wurtzite GaN co-doped with Sr (12.5% of cation sites) and Ti (12.5% of cation sites), stress-free, one quasi-random Ga36Sr6Ti6N48 cell
functional: DFT-PBEsol
remark: not checked against measurements
unit-cell dimension a: 3.297 Å
unit-cell parameter c: 5.276 Å

wurtzite AlN co-doped with Zn (6.25% of cation sites) and W (2.08% of cation sites), stress-free, one quasi-random Al44Zn3WN48 cell
functional: DFT-r2SCAN
remark: not checked against measurements
unit-cell dimension a: 3.126 Å
unit-cell parameter c: 5.000 Å

anatase TiO2 with 2 La for Ti and 1 O vacancy in 8 formula units, lowest arrangement found, stress-free, space group P1, the ideal anatase cell's axes a ≤ b
functional: r2SCAN+rVV10
remark: not checked against measurements; the anatase cell is probably only metastable; the anatase cell is partly reconstructed
length of lattice vector a: 3.739 Å
b-axis lattice constant: 3.977 Å
c-axis length: 10.894 Å
formula-unit volume: 39.78 Å^3
maximum lattice angle deviation from 90°: 9.5 degrees

(Al, Ta) co-doped rutile TiO2 with 1 Al and 1 Ta on Ti sites in 8 formula units, lowest arrangement found, stress-free, space group Cm, the ideal rutile cell's axes a ≤ b
functional: r2SCAN+rVV10
remark: not checked against measurements
length of lattice vector a: 4.580 Å
b-axis lattice constant: 4.580 Å
c-axis length: 2.957 Å
formula-unit volume: 31.02 Å^3
maximum lattice angle deviation from 90°: 0.3 degrees

Si-doped wurtzite AlN with Si on 6.25% of cation sites and charge-compensating vacancies on 2.08% of cation sites, (0001) film at -2% biaxial strain, one quasi-random Al44Si3N48 cell
functional: DFT (LDA)
remark: not checked against measurements
unit-cell dimension a: 3.018 Å
unit-cell parameter c: 4.994 Å

BaAu [Pnma], axes b < c < a
functional: DFT-r2SCAN
length of lattice vector a: 8.373 Å
b lattice parameter: 4.992 Å
c-axis length: 6.412 Å
measured: a = 8.331, b = 4.931, c = 6.393 Å (diffraction, on the paper's own axes)

rutile polymorph of TiO2, (001) film strained 25% of the way to the lattice of RuO2, space group P42/mnm, the ideal rutile cell's axes a ≤ b
functional: r2SCAN+rVV10
remark: not checked against measurements
length of lattice vector a: 4.554 Å
b-axis lattice constant: 4.554 Å
c-axis length: 2.963 Å
formula-unit volume: 30.73 Å^3

ZnO (wurtzite), Mg content 66.7% of cation sites, stress-free, one quasi-random Mg32Zn16O48 cell
functional: DFT (LDA)
remark: not checked against measurements
unit-cell dimension a: 3.229 Å
unit-cell parameter c: 5.060 Å

polar orthorhombic Hf0.5Zr0.5O2 (space group 29) with a cation-site Ce fraction of 6.25%, (111) film at -2% biaxial strain, one quasi-random Hf15Zr15Ce2O64 cell
functional: r2SCAN+rVV10
remark: not checked against measurements
unit-cell dimension a: 5.217 Å
b lattice parameter: 5.038 Å
unit-cell parameter c: 5.066 Å

polar orthorhombic (Pca21) HfO2 with Ti on 6.25% of the cation sites, (001) film at -3% biaxial strain, one quasi-random Hf30Ti2O64 cell
functional: DFT-r2SCAN
remark: not checked against measurements
unit-cell dimension a: 5.085 Å
b lattice parameter: 4.861 Å
unit-cell parameter c: 5.143 Å

Ga-doped layered hexagonal Al0.67Sc0.33N (33.3% of cation sites, layers held flat), stress-free, one quasi-random Sc16Al16Ga16N48 cell
functional: DFT-PBEsol
unit-cell dimension a: 3.445 Å
unit-cell parameter c: 4.397 Å

wurtzite AlN with Mg on 12.5% of the cation sites and Hf on 12.5% of the cation sites, stress-free, one quasi-random Al36Mg6Hf6N48 cell
functional: DFT-HSE06
remark: not checked against measurements
unit-cell dimension a: 3.212 Å
unit-cell parameter c: 4.994 Å

rocksalt-structured AlN with substitutional Cr at a cation fraction of 50%, stress-free, one quasi-random Al24Cr24N48 cell
functional: DFT-r2SCAN
remark: not checked against measurements; an electronic state is unsure
unit-cell dimension a: 4.117 Å

TlCu6S4 [I4/mmm]
functional: DFT-r2SCAN
length of lattice vector a: 3.891 Å
c-axis length: 24.220 Å
measured: a = 3.946, c = 24.23 Å (powder diffraction)

Si-substituted rutile TiO2 (1 Si_Ti per 8-f.u. cell), (101) film clamped to the lattice of SnO2, space group P1, the ideal rutile cell's axes
functional: DFT (LDA)
remark: not checked against measurements
length of lattice vector a: 4.731 Å
b-axis lattice constant: 4.724 Å
c-axis length: 2.859 Å
formula-unit volume: 31.87 Å^3
maximum lattice angle deviation from 90°: 4.1 degrees

BaZrO3 in its perovskite form, (001) film at -3% biaxial strain, space group I4/mcm, pseudocubic axes a ≤ b
functional: DFT-PBEsol
remark: not checked against measurements
length of lattice vector a: 4.053 Å
b-axis lattice constant: 4.053 Å
c-axis length: 4.271 Å
formula-unit volume: 70.14 Å^3
mean interoctahedral B–X–B bond angle: 167.3 degrees